Computed values

CuCs3O4 (space group No. 121) / r2SCAN / density 4.59 g/cm³ / energy above competing phases 284 meV/atom / cohesive energy 3.02 eV/atom / states at Fermi level 0.60 per eV per atom
Cr2N (space group No. 58) / PBE / volume 10 Å³/atom; vs lab value: Cr2N (P-31m): volume = 9.97 Å³/atom (diffraction)
YScSe3 (space group Pnma) / HSE06 / theoretical least direct gap 2.37 eV
AcNaTe2 (space group No. 225) / r2SCAN+rVV10 / density 6.58 g/cm³ / cohesive energy 4.01 eV/atom
PdNaKF4 (space group No. 47) / derived from G0W0@HSE06 / widening of HSE06's gap by G0W0 2.46 eV
Nb2SnNa3N5 (space group No. 160) / r2SCAN / formation energy -0.7 eV/atom
PtTl (space group P6/mmm) / r2SCAN+rVV10 / net magnetic moment 0.0 μB/atom
huntite-type GdCr3B4O12 / r2SCAN / net magnetic moment 0.8 μB/atom
P4N2H6S4 (space group No. 1) / r2SCAN+D4 / volume 17 Å³/atom
Co3LiGe2 (space group No. 191) / r2SCAN / net magnetic moment 0.0 μB/atom
Sc3Mn4N8 (space group No. 166) / r2SCAN / net magnetic moment 0.7 μB/atom
NiFeO5P (space group No. 15), transition: Néel / r2SCAN linear response, Monte Carlo / Néel temperature by linear response 308 K
Gd3Rb2AsS4 (space group No. 160) / PBE / formation energy -1.8 eV/atom
CsCl-type TlBr (space group No. 221) / HSE06 / theoretical band gap 2.6 eV; vs lab value: band gap = 2.68 eV (CsCl type)
FeCuYBaO5 (space group No. 99) / r2SCAN+U / formation energy -2.5 eV/atom
Sr4Ba6O (space group No. 81) / r2SCAN / density 3.12 g/cm³ / cohesive energy 2.51 eV/atom / states at Fermi level 1.06 per eV per atom
MnO2H (space group No. 36) / r2SCAN+U+rVV10 / volume 9 Å³/atom; vs lab value: MnO2H (Pnma): volume = 8.72 Å³/atom (diffraction)
Ti2Co3O8 (space group No. 44) / r2SCAN+rVV10 / volume 10 Å³/atom
β-ZrNCl / r2SCAN / density 4.32 g/cm³ / energy above competing phases -193 meV/atom / cohesive energy 6.05 eV/atom
ICl3 (space group No. 2) / r2SCAN+D4 / volume 31 Å³/atom; vs lab value: volume = 30.47 Å³/atom (diffraction)
YLaN2 (space group No. 166) / HSE06 / theoretical least direct gap 1.12 eV
Al2PtSr (space group No. 63) / PBE / formation energy -0.8 eV/atom
Ho2B3F15 (space group No. 7) / HSE06 / volume 13 Å³/atom
SiO2 (space group No. 5) / PBE / density 2.53 g/cm³ / energy above competing phases 33 meV/atom / cohesive energy 6.35 eV/atom; vs lab value: SiO2 (hexagonal quartz-like): density = 2.65 g/cm³; SiO2 (phase not stated): cohesive energy = 433 kcal/mol